## BaNa₂GeSSe₃ [Cm, no. 8], +1% equibiaxial strain in (001)
HSE06 results
calculated lowest direct bandgap: 2.789 eV
orientationally averaged effective hole mass (harmonic average): 1.004 m0
strain-induced change in total energy: 0.935 meV/atom
average in-plane normal stress (+ tensile, − compressive): 0.502 GPa

## U₂Nb [P6/mmm, no. 191]
r²SCAN results
near-Fermi-level density of states (DOS, window half-width ≈ 0.2 eV): 1.411 states/eV per atom
average band velocity magnitude at EF: 2.408 10⁵ m/s

## VO₂(R), [001], [100] shear strain component = +3%
HSE06 results
remark: doubtful: the cells may be in different spin or electronic states, so their differences needn't come from the stated change
calculated band gap Eg: 1.51 eV
experiment: unstrained VO2 (phase not stated): band gap 0.67 eV (semiconducting state, below transition)

## baddeleyite-type TiO₂, uniaxially strained by +2% along [010]
PBEsol results
volume: 9.6 Å³ per atom
experiment: unstrained TiO2 (P21/c): volume 8.68 Å³/atom (diffraction)

## 1T-MoSe₂
r2SCAN+D3(BJ) results
volume: 20.3 Å³ per atom

## KRuO₃ [P2₁/c, no. 14], +0.5% equibiaxial strain in (001)
PBEsol+DMFT results
long-time d-shell moment in the paramagnet (maximum over sites): 0.684 μ_B
maximum instantaneous local moment of a d shell: 1.569 μ_B

## cubic antiperovskite Ca3GeO [Pm-3m], +1% biaxial strain in the (001) plane
HSE12s results
calculated lowest direct bandgap: 0.421 eV
experiment: Ca3GeO (Imma): optical gap 0.8 eV (from a Tauc plot for a direct gap, at room temperature, by diffuse reflectance, on a pressed powder)

## Ag₂HfSe₃ [C2/m, no. 12]
PET-OMat-S (machine-learned potential) results
frequency of the lowest Γ-point optical mode (negative values denote imaginary frequencies): 10.58 cm⁻¹

## MgAl₂O₄ spinel, uniaxially strained by +0.75% along [111]
PBEsol results
remark: doubtful: the k-mesh, or the interpolation on it, may be too coarse
strong-absorption edge at α = 10 × 10⁴ cm⁻¹: 5.720 eV

## Ca₂CoCuO₄ [Immm, no. 71], Immm ordering, 100% unlike pairs
PBEsol results
formation enthalpy: -1.75 eV/atom

## Sc2TiO [P63/mmc]
PBEsol+DMFT results
calculated band gap Eg: 0.00 eV

## Sr₂LuAsO₆ [C2/m, no. 12]
HLE16 results
CBM effective mass: 0.59 m0

## ordered GeSe₀.₈Te₀.₂ [Immm, no. 71]
r²SCAN results
formation enthalpy: -0.10 eV/atom

## V₂Pt₃Zn [P4/mmm, no. 123], -1.6% equibiaxial strain in (110)
PBEsol results
volume: 13.6 Å³ per atom

## Al₄B₃P₃As₄ [R3m, no. 160], uniaxially strained by +1.5% along [0001]
r2SCAN0 results
calculated band gap Eg: 2.00 eV

## NbIrSi [F4̄3m, no. 216], lattice fixed to that of NbIrGe
MN15-L results
calculated lowest direct bandgap: 1.129 eV

## Co₅Pt₄Ni [P3m1, no. 156]
EAM (force field) results
remark: without LO-TO splitting
highest Γ-point phonon frequency: 304 cm⁻¹

## Ba₃MoS₆ [C2/m, no. 12]
HSE06 results
calculated band gap Eg: 0.62 eV

## Fe₄PtMn₃ [C2/m, no. 12], lattice fixed to that of Fe₄PtPd₃
r²SCAN results
near-Fermi-level density of states (DOS, window half-width ≈ 0.2 eV): 0.697 states/eV per atom
spin polarization around the Fermi energy: -56.42 %
maximum local spin moment: 3.632 μ_B

## Re₂Ag [Fmmm, no. 69]
PBEsol results
frequency of the lowest Γ-point optical mode (negative values denote imaginary frequencies): -63.01 cm⁻¹

## Mn₂Fe₂PdPt₅Ni₆ [Fmm2, no. 42]
r²SCAN results
calculated band gap Eg: 0.00 eV

## VMoB [Cmcm, no. 63]
PBEsol results
near-Fermi-level density of states (DOS, window half-width ≈ 0.2 eV): 0.466 states/eV per atom

## C₃H₅N₉ [P1̄, no. 2], -2% equibiaxial strain in (001)
r2SCAN+D3(BJ) results
CBM effective mass: 2.30 m0

## C₁₂H₄F₄Cl₂O₂ [P1̄, no. 2]
LDA results
remark: doubtful: it includes the strain energy of another functional's geometry
formation enthalpy: -0.45 eV/atom

## RbBaP [F4̄3m, no. 216]
r²SCAN results
CBM effective mass: 0.27 m0

## Zr₃CP [Cmcm, no. 63]
r2SCAN-L results
remark: doubtful: it includes the strain energy of another functional's geometry
formation enthalpy: -1.13 eV/atom

## CO₂ [P6₂22, no. 180]
mTASK results
CBM effective mass: 0.90 m0

## HfZr₂TiO₈ [C222, no. 21], +3% equibiaxial strain in (010)
DSH results
calculated band gap Eg: 5.47 eV

## Sc2MnNi [P4/mmm]
PBEsol results
bulk modulus: 90 GPa

## Zr₃TaAu₈ [Immm, no. 71], lattice fixed to that of TaNb₃Au₈
HISS results
near-Fermi-level density of states (DOS, window half-width ≈ 0.4 eV): 0.320 states/eV per atom

## CoAu2Pd [P4/mmm]
MACE-MPA-0 (machine-learned potential) results
formation enthalpy: 0.10 eV/atom

## NiHgF₆ [R3̄, no. 148]
HSE06 results
calculated band gap Eg: 3.10 eV